Calculated properties

MoSiC₂ (#186)
functional: SCAN
computed energy gap: 0.0 eV

HAsTe3 (R-3), at 2 GPa
functional: PBE+D3(BJ)
computed energy gap: 0.0 eV

CuAlO2 (R3m)
functional: DFT (LDA)
computed energy gap: 0.0 eV

GaAlAs2 (P3m1), +4.5% biaxial strain in the (0001) plane
functional: DFT-PBE
remark: doubtful: the gap is so narrow that the bands may be crossed or inverted
computed energy gap: 0.1 eV

TaMoSe₄ (tantalum molybdenum selenide), atomically thin sheet, uniaxially strained in-plane by -2%, normal to a shortest lattice vector
functional: DFT-PBEsol
computed energy gap: 0.0 eV

Ir-Co compound IrCo₅ (#38), P = 3 GPa
functional: vdW-DF
computed energy gap: 0.0 eV

Ag2AlGaSe4 (I-4)
functional: DFT-r2SCAN
computed energy gap: 1.3 eV

ordered MoS₁.₅Se₀.₅ (#156), ε = +3.6% along [1-100], all other strain components zero
functional: HSE06@PBE
computed energy gap: 1.1 eV
measured: MoS1.5Se0.5 (alloy, P63/mmc): optical gap 1.79 eV (1 layer, photoluminescence)